DFT results

Calculations on Si2N2O [Cmc21, #36] (at a pressure of 12 GPa) with DFT (LDA) yield an atomic volume of 10.4 A^3/atom. When Si2N2O (Cmc21) at ambient pressure is measured, the volume is 11.82 Å³/atom (diffraction).